First-principles data

chalcopyrite CdSiAs<sub>2</sub> (#122) / BLYP / formation energy per atom: -0.1 eV/atom; vs expt.: formation enthalpy = -74.5 kJ/mol
rock-salt SnTe (Fm-3m) / PBE0 / formation energy per atom: -0.3 eV/atom; vs expt.: formation enthalpy = -61.3 kJ/mol (298 K)
calcite-type VBO<sub>3</sub> / r2SCAN / formation energy per atom: -2.6 eV/atom
chalcopyrite AgAlSe<sub>2</sub> (#122) / rev-vdW-DF2 / formation energy per atom: -0.6 eV/atom
o-LiBH<sub>4</sub> / PET-OMat (a learned potential that was trained on PBE), at its own relaxed structure and not DFT's / formation energy per atom: -0.3 eV/atom; vs expt.: formation enthalpy = -191 kJ/mol (orthorhombic)
Sn<sub>4</sub>As<sub>3</sub> (#166) / r2SCAN+rVV10 / formation energy per atom: -0.1 eV/atom
perovskite KZnF<sub>3</sub> (#221) / revPBE / formation energy per atom: -2.4 eV/atom
Tl4CdI6 (P4/mnc) / vdW-DF2 / formation energy per atom: -0.7 eV/atom
witherite (BaCO<sub>3</sub>) / r2SCAN+rVV10 / formation energy per atom: -2.5 eV/atom; vs expt.: formation enthalpy = -1219 kJ/mol (witherite, 298 K)
cotunnite (PbCl2) (Pnma), on the r2SCAN+rVV10 structure / RPA / formation energy per atom: -1.4 eV/atom; vs expt.: formation enthalpy = -1.24 eV/atom (orthorhombic)
Heusler Co<sub>2</sub>TiAl / PET-OMat (a learned potential that was trained on PBE), at its own relaxed structure and not DFT's / formation energy per atom: -0.6 eV/atom; vs expt.: formation enthalpy = -220 kJ/mol (powder, 298 K, high-temperature direct synthesis calorimetry)
LiCaAlF6 (P-31c) / HSE06 / formation energy per atom: -3.7 eV/atom
HgF (#139) / HSE06+D3 / formation energy per atom: -1.2 eV/atom; vs expt.: formation enthalpy = -485 kJ/mol for Hg2F2
L12 Mn3Ir (Pm-3m) / PET-OMATPES (a learned potential that was trained on r2SCAN), at its own relaxed structure and not DFT's / formation energy per atom: -0.4 eV/atom
FeB-type ThSi / vdW-DF3-opt2 / formation energy per atom: -0.7 eV/atom; vs expt.: formation enthalpy = -30.6 kcal/mol (298 K)
β-brass (CuZn) (#221) / r2SCAN+D3 / formation energy per atom: -0.1 eV/atom; vs expt.: formation enthalpy = -23.9 kJ/mol